DFT results

| crystal | symmetry | system | method | remark | mean atomic volume [Å3/atom] | measured |
|---|---|---|---|---|---|---|
| intermetallic MnPtFe₄ | Cmmm, orthorhombic | - | PET-OMat-S (machine-learned potential) | - | 13 | - |
| Re₂Ti₂S₃Te₅ | P3m1, trigonal | - | r²SCAN+rVV10 | - | 23 | - |
| bismuthinite (Bi2S3) | Pnma | - | rev-vdW-DF2 | - | 25 | volume 24.91 Å³/atom (diffraction) |
| copper hafnium antimonide (CuHf₂Sb₃) | P-4m2, tetragonal | - | r²SCAN | - | 22 | volume 22.03 Å³/atom (diffraction) |
| Mg₄S₂SeTe | P-4m2, tetragonal | - | revTPSS | - | 26 | - |
| zincblende BeS | F-43m, cubic | +2% equibiaxial strain in (001) | HSE06 | - | 15 | - |
| orthorhombic ZnCu₂SiSe₄ | - | at 1 GPa | MACE-MPA-0 (machine-learned potential) | - | 22 | - |
| intermetallic Pd₂NiGa | P4/mmm, tetragonal | - | SCAN | - | 13 | - |
| Nb4PbC2 | R-3m | - | PET-MAD-S 1.6 (machine-learned potential) | - | 16 | - |
| Ge10Sn3SiC2 | Cm | +3.6% uniaxial strain along [010] | SevenNet-l3i5 (machine-learned potential) | - | 23 | - |
| Ni3In2Te2 | C2/m | - | PBEsol | - | 19 | - |
| intermetallic Ca₅Au₄Al | P4/mmm, tetragonal | - | PBEsol | - | 23 | - |
| Ru2NiCuAl2 | P4mm | - | WC | - | 13 | - |
| Zn₃GeS₄ | Pmm2, orthorhombic | - | HISS | - | 21 | - |
| TiHf₄Se₅Te₅ | P3m1, trigonal | - | r²SCAN+rVV10 | - | 27 | - |
| InGa4P2As3 | Imm2 | - | PET-MAD-S 1.6 (machine-learned potential) | - | 23 | - |
| platinum mercury fluoride (PtHgF₆) | R-3, rhombohedral | - | PBEsol | - | 14 | - |
| intermetallic Co₁₀Au₂In₃Bi | Pmmm, orthorhombic | - | r²SCAN | - | 15 | - |
| zinc tantalum nitride (Zn₂TaN₃) | C2/m, monoclinic | - | r²SCAN | - | 10 | - |
| intermetallic TaCoNi | Cmcm, orthorhombic | - | HSE06 | - | 13 | - |
| TaNb11 | Immm | -0.5% biaxial strain in the (010) plane | MACE-MPA-0 (machine-learned potential) | - | 18 | - |
| barium bismuth chloride (Ba₂BiCl) | R-3m, rhombohedral | - | r²SCAN | - | 41 | - |
| Ni7Ge | P-6m2 | +1.2% biaxial strain in the (0001) plane | r²SCAN | doubtful | 11 | - |
| NaAc2FeO6 | Fm-3m | - | PBEsol | not the ground state | 12 | - |